Simulation summary

Compound  Space group  Case  Functional  Remark  Result  lab value
GeBiSbTe4  I-4m2  -  LAK  -  mean atomic volume 35.2 Å³ per atom  -
BNO4  I-4  -  rSCAN  -  calculated lowest direct band-gap energy E_dir 7.202 eV  -
Ge5Si9  Cm  under +2.4% shear between [001] and [010]  PW91  -  hole effective mass (harmonic mean over directions) 0.168 m0  -
BaMnPbBi  Imm2  [001] axis strained uniaxially by +3.6%  PET-OMat-S (machine-learned potential)  doubtful: it relaxed to a cell whose proportions differ from the given one's by over 8%  mean atomic volume 33.8 Å³ per atom  -
Ti6TaVC4  Cm  -  PBEsol  doubtful: it includes the strain energy of another functional's geometry  E_f -0.67 eV per atom  -
zinc-blende ZnS  F-43m  [111] axis strained uniaxially by -2%  Stillinger-Weber (force field)  -  lowest q = 0 optical phonon frequency ν_opt (minus sign if imaginary) 471.5 1/cm  -
Ti3O5 (trititanium pentoxide)  C2/m  +1% (100) biaxial strain  r2SCAN  -  unit-cell parameter a 9.639 Å; b lattice parameter 3.869 Å; unit-cell parameter c 9.418 Å; crystallographic density D_x 4.230 g/cm³; average nearest-neighbor distance 1.951 Å; minimum first-shell coordination distance d_min of O 1.887 Å  Ti3O5 (C2/m): a = 9.75, c = 9.44 Å (on the paper's own axes); unstrained Ti3O5 (high-temperature monoclinic (anosovite-like), C2/m): density = 4.11 g/cm³ (298 K, X-ray density, metastable at room temperature)
ScAlO3 (scandium aluminate)  R3m  -  SevenNet-0 (machine-learned potential)  -  mean atomic volume 10.6 Å³ per atom  ScAlO3 (Pnma): volume = 9.30 Å³/atom (283 K, diffraction)
Mg2CdZn3O6  Pmmm  -1.6% (001) biaxial strain  PBE0@PBE  -  calculated bandgap 3.31 eV  -
Na3VAs2Cl2  Fmm2  -  PBE  -  calculated lowest direct band-gap energy E_dir 0.537 eV  -
BaAgBi  P6_3/mmc  P = 1 GPa  SevenNet-0 (machine-learned potential)  -  mean atomic volume 33.3 Å³ per atom  BaAgBi (P63/mmc) at ambient pressure: volume = 32.17 Å³/atom (293 K, diffraction)
Pt3NiGeSi3  Pm  +1.6% (001) biaxial strain  PBE  -  mean atomic volume 15.3 Å³ per atom  -
Pb2FeTaO6  Fm-3m  spins ferromagnetic  optB86b-vdW+U  -  total magnetic moment per atom 0.50 Bohr magnetons per atom  -
MgSn7O8  I4mm  +3.6% shear strain between [100] and [001]  PBE+D3(BJ)  -  strain-induced change in total energy 1.269 meV/atom; shear component of the stress tensor 0.638 GPa  -
BaSrF4  R-3m  -  PBEsol  -  modulus of rigidity (Hill average) 28.74 GPa; Hill Young's modulus E_H 75.52 GPa; C11 103.2 GPa; C12 49.11 GPa; C13 48.94 GPa  -
TaRu2Al  P4/mmm  +1.8% shear strain between [100] and [001]  PBE  -  average nearest-neighbor distance 2.655 Å; minimum first-shell coordination distance d_min of Ta 2.681 Å; maximum first-shell Ta–neighbour separation r_max 2.711 Å  -